Simulation summary

m-zirconium dioxide, (001) surface plane, 7.8 Å thick film
functional: GGA-PBEsol
ionization energy: 7.16 eV

ZnSiN2 in R3m, (11-20) surface, 6.1 Å film
functional: GGA-PBE
ionization energy: 5.61 eV

trigonal cadmium germanium nitride in P3m1, #156, (11$\bar{2}$0) surface plane, 6.6 Å thick film
functional: GGA-PBEsol
ionization energy: 5.19 eV

Zn2SeTe in P3m1, (11-20) surface, 8.4 Å film
functional: PBEsol+D3(BJ)
ionization energy: 5.55 eV

ScAlN2 in P4/mmm, (110) surface, 12.9 Å film
functional: HSE
ionization energy: 4.26 eV

Ta2O5 in Pmmn, (100) surface, 9.6 Å film
functional: GGA-PBE
ionization energy: 6.09 eV

cubic boron phosphide, (110) surface plane, 16.0 Å thick film
functional: HSE
ionization energy: 5.99 eV

Ga$_{2}$SeS, isolated sheet
functional: RPBE
remark: doubtful
ionization energy: 5.84 eV

SnPtS2Se2 in P2/m, sheet, 2 layers
functional: DFT-LDA
ionization energy: 5.83 eV

orthorhombic GaAl$_{2}$P$_{2}$N in Imm2, #44, (100) surface plane, 9.0 Å thick film
functional: DFT-LDA
ionization energy: 5.40 eV

tetragonal thallium indium diselenide in I4/mcm, #140, (101) surface plane, 10.4 Å thick film
functional: r²SCAN
ionization energy: 4.97 eV

monoclinic InGa$_{2}$Al$_{2}$As$_{5}$ in Cm, #8, (010) surface plane, 8.2 Å thick film
functional: PBE+D3(BJ)
ionization energy: 5.12 eV

monoclinic antimony sulfide in C2/m, #12, isolated sheet, 2 monolayers
functional: PBE+D3(BJ)
ionization energy: 5.85 eV

wurtzite magnesia, (11$\bar{2}$0) surface plane, 6.6 Å thick film
functional: revPBE+D3(BJ)
ionization energy: 5.35 eV
measured: MgO (Fm-3m): ionisation energy 6.7 eV (MIES)

monoclinic WMoO$_{4}$ in Cm, #8, isolated sheet, 3 monolayers
functional: PBEsol+U
ionization energy: 6.43 eV

aluminum antimonide, (110) surface plane, 8.7 Å thick film
functional: GGA-PBE
ionization energy: 4.72 eV
measured: ionisation energy 5.22 eV ((110) face)

B3NP2 in Imm2, (100) surface, 9.0 Å film
functional: HSE
ionization energy: 6.18 eV

monoclinic In$_{2}$S$_{2}$Se in C2, #5, (100) surface plane, 19.8 Å thick film
functional: GGA-PBE
ionization energy: 5.93 eV

Sb$_{2}$Se$_{2}$Te, isolated sheet
functional: GGA-PBEsol
ionization energy: 5.45 eV

rhombohedral PbSnSeTe in R3m, #160, (11$\bar{2}$0) surface plane, 4.4 Å thick film
functional: GGA-PBEsol
ionization energy: 4.67 eV

aluminum arsenide, (110) surface plane, 16.1 Å thick film
functional: HSE
ionization energy: 5.82 eV
measured: AlAs (F-43m): ionisation energy 6 eV

trigonal InGaAs$_{2}$ in P3m1, #156, (11$\bar{2}$0) surface plane, 10.3 Å thick film
functional: r²SCAN
ionization energy: 5.22 eV

zinc(II) selenide, film with its surfaces parallel to the (110) planes, ~10 Å thick, outermost Se replaced by O
functional: PBE+D3
ionization energy: 5.01 eV

GaTe, sheet
functional: optB88-vdW
ionization energy: 5.31 eV

Mo$_{2}$S$_{3}$Se, S-site P (P$_\text{S}$) (site 2 of 3) in a sheet, 8.33% P substitution
functional: r²SCAN
remark: doubtful
ionization energy: 5.66 eV

Ge4Si in C2/m, (100) surface, 11.5 Å film, hydrogen-capped
functional: DFT-LDA
ionization energy: 4.42 eV

indium(III) nitride, (11$\bar{2}$0) surface plane, 7.1 Å thick film
functional: PW91
ionization energy: 5.44 eV

rhombohedral Cd$_{3}$Hg$_{2}$S$_{3}$Se$_{2}$ in R3m, #160, (11$\bar{2}$0) surface plane, 6.4 Å thick film
functional: r²SCAN
ionization energy: 5.81 eV

WO2, sheet
functional: GGA-PBE
ionization energy: 6.31 eV

trigonal magnesium silicon nitride in P3m1, #156, (11$\bar{2}$0) surface plane, 4.7 Å thick film
functional: DFT-LDA
ionization energy: 5.51 eV

orthorhombic germanium monosulfide in Pnma, #62, isolated sheet, 3 monolayers
functional: DFT-LDA
ionization energy: 5.11 eV
measured: GeS (orthorhombic (GeS-type, Pnma)): ionisation energy 5.7 eV (photoemission)

ScGe$_{2}$SbSe$_{5}$, isolated sheet
functional: GGA-PBE
remark: doubtful
ionization energy: 4.79 eV